[MACE-MPA-0+D3(BJ) (machine-learned potential)] MoS2Se2W [P-6m2, hexagonal], neutral selenium vacancy defect (Vac_Se), under -1.5% of biaxial strain in the (0001) plane (on the ordered crystal's own axes), 24-atom cell, from the pure elements: formation energy = 2.42 eV
[r²SCAN+D3(BJ)] HfSnS3Se [P3m1], neutral S-on-Sn antisite, 24-atom cell, from the pure elements: formation energy = 3.24 eV
[PBEsol] CNNb2 [P-3m1, trigonal]: lattice constant a = 3.013 Å, lattice constant c = 5.429 Å
[GFN1-xTB (tight binding)] GeSi2 [P-3m1, trigonal]: theoretical widest gap near the Fermi level = 0.378 eV, theoretical gap between filled and empty levels = 0.378 eV
[PBEsol] PtAgCuZn [Pmm2], neutral Ag-on-Zn antisite, 32-atom cell, from the pure elements: formation energy = 0.46 eV
[LDA] Sn3Ge5S4Se4 [Pm], sheet, 2 layers (remark: doubtful): electron affinity = 4.57 eV
[PET-OMAD-S (machine-learned potential)] Pd2TeSeS2, sheet: formation energy = -0.22 eV per atom
[PBEsol] B33 HfNi [Cmcm, orthorhombic], (010) facet, 4.9 Å film: density of states within about 0.2 eV of the Fermi level = 0.903 states/eV per atom
[WC] β-Ge3N4, (0001) facet, 7.7 Å film: ionization energy = 5.79 eV
[PBEsol] L10 NiPd, (110) facet, 7.5 Å film: work function = 5.10 eV
[r2SCAN] Al3GaPSb3 [Cm, monoclinic]: hole mass (harmonic mean over directions) = 0.197 m_e
[PBEsol] fcc Pd, (111) facet, 6.7 Å film: mean distance to the nearest neighbour = 2.738 Å, distance between the film's outermost nuclei = 4.476 Å, shortest distance between two atoms = 2.738 Å
[HSE06@PBE] wurtzite SZn [P63mc, hexagonal], (10-10) facet, 9.8 Å film: ionization energy = 6.78 eV; vs expt.: SZn (phase not stated): ionisation energy 7.5 eV (photothreshold)
[PBEsol] HfP2Sr [R-3m, rhombohedral], europium on the strontium site (Eu_Sr), 1 in 7: density of states within about 0.4 eV of the Fermi level = 0.336 states/eV per atom, spin polarisation near the Fermi level = 49.22 %, net spin moment of the cell = 6.743 μB, largest spin moment on one atom = 6.546 μB
[vdW-DF2] BiSbTe3, neutral Te-on-Sb antisite in a sheet, 20-atom cell, from the pure elements (remark: doubtful: it includes the strain energy of another functional's geometry): formation energy = 0.99 eV
[PBEsol] Ta [Im-3m], (110) surface, 13.9 Å film: work function = 4.84 eV; vs expt.: work function 4.8 eV (bcc, (110) face)
[PBE] PTi [P63/mmc, hexagonal], neutral hydrogen interstitial defect (H_i), 32-atom cell, P-rich (remark: doubtful: it includes the strain energy of another functional's geometry): formation energy = 0.82 eV
[LDA] FeOCl-type INTi (remark: doubtful: it includes the strain energy of another functional's geometry): formation energy = -1.55 eV per atom
[PBEsol] ZrO2 [P42/nmc], (100) surface, 7.2 Å film: mean distance to the nearest neighbour = 2.012 Å, distance between the film's outermost nuclei = 5.678 Å, shortest distance between two atoms = 1.994 Å
[HSE06@PBE] ReAg2Cl6 [R-3], sheet, 2 layers: ionization energy = 7.21 eV
[PBE+D3] SnGeO4 [I41md], (110) surface, 4.7 Å film: electron affinity = 6.38 eV
[revPBE] Al2AsBi [R3m, rhombohedral], (11-20) facet, 8.4 Å film: electron affinity = 3.90 eV
[r²SCAN+SOC] InGaTe2, neutral In vacancy in a sheet, 36-atom cell, from the pure elements (remark: doubtful: it includes the strain energy of another functional's geometry): formation energy = 2.79 eV
[PBE+D3] O2Si, (001)-oriented film, about 7 Å thick, with Se for the outermost O: electron affinity = 4.03 eV
[SCAN] Be3O4Zn [I-42m, tetragonal], neutral zinc vacancy defect (Vac_Zn), under +0.5% of biaxial strain in the (001) plane, 32-atom cell, from the pure elements (remark: doubtful: it includes the strain energy of another functional's geometry): formation energy = 5.16 eV
[PBE] AsGa3PSb [P3m1, trigonal], neutral arsenic vacancy defect (Vac_As), 24-atom cell, from the pure elements: formation energy = 2.63 eV
[PBEsol] ordered Hf0.5Ti0.5 [Cm, monoclinic], (010) facet, 7.6 Å film: surface energy = 2.00 J/m²
[PBEsol] AgBaNiP2 [I-4m2, tetragonal], (100) facet, 4.1 Å film: density of states within about 0.2 eV of the Fermi level = 0.700 states/eV per atom
[PBE] HfNi2Si2 [I4/mmm, tetragonal], (100) facet, 5.6 Å film: work function = 4.60 eV
[PBE] vacancy-ordered double perovskite Cs2PtCl6 [Fm-3m], neutral Cs vacancy, 36-atom cell (remark: doubtful): net spin moment of the cell = 0.021 μB, largest spin moment on one atom = 0.002 μB
[LDA] L10 CuNi, (110) facet, 6.9 Å film: mean distance to the nearest neighbour = 2.395 Å, distance between the film's outermost nuclei = 5.163 Å, shortest distance between two atoms = 2.372 Å
[PBE+D3(BJ)] Li2ZnGe [F-43m], (110) surface, 8.6 Å film (remark: doubtful: it includes the strain energy of another functional's geometry): surface energy = 1.04 J/m²